First-principles data

hexagonal Fe6 Ge6 Mg1 (P6/mmm) was studied in r2SCAN, where its net magnetization equals 0.00 μB/atom.
cubic Ba1 Nb2 O6 (Fm-3m) was studied in HSE06, where its average volume per atom equals 14.0 Å³/atom. When Ba1 Nb2 O6 (P21/c) is measured, the volume is 13.86 Å³/atom (diffraction).
orthorhombic Cu3 I1 S1(010) surface (Pnma) (slab: large) was studied in the study of adsorption in HSE06 (starting from r2SCAN+rVV10's structures), where its energy of adsorption of CO from the Heyd–Scuseria–Ernzerhof (HSE06) functional equals -0.54 eV.
monoclinic Ga35 Mn1 N36(100) surface (Cm) was studied in r2SCAN (remark: may be polar), where its γ_surf equals 1.83 J/m^2.
hexagonal Mn1 N1(10-10) surface (P63/mmc) was studied in RPBE, where its ΔE_H (RPBE) equals -0.25 eV.
monoclinic F8 Hf1 Pb2 (C2/m) was studied in HSE06, where its theoretical bandgap equals 6.24 eV.
Hf4SiN3 (P63/mmc) was studied in r2SCAN, where its B_0 equals 224 GPa.
Within r2SCAN+rVV10, hexagonal Se1 Zn1(11-22) surface (P63mc) is found to have a γ_surf of 0.63 J/m^2. Measurements on Se1 Zn1 (F-43m) find a surface energy of 0.6 J/m² ((110) face, fracture energy, fracture experiments).
Within r2SCAN, MnZn (Fd-3m) is found to have a modulus of rigidity (G) of 38 GPa and an E of 100 GPa.
Within r2SCAN+U, cubic MnZrF6 (Fm-3m) is found to have a maximum local magnetic moment of 4.28 μB, a J_s of 0.00 T and an energy change from FM to the most stable non-FM ordering of -1 meV per magnetic atom.
Within the study of adsorption in BEEF-vdW (on RPBE's structures), orthorhombic Cu2 Pd1 Ti2(110) surface (Immm) (slab: large) is found to have a σ(E_ads) of CO from the BEEF-vdW ensemble of 0.18 eV.
The Cl_i defect in rhombohedral N8 Sc3 Zr5 (R-3m) was studied in r2SCAN, where its difference in total cell magnetic moment (with minus without one interstitial Cl atom) equals 0.00 μB.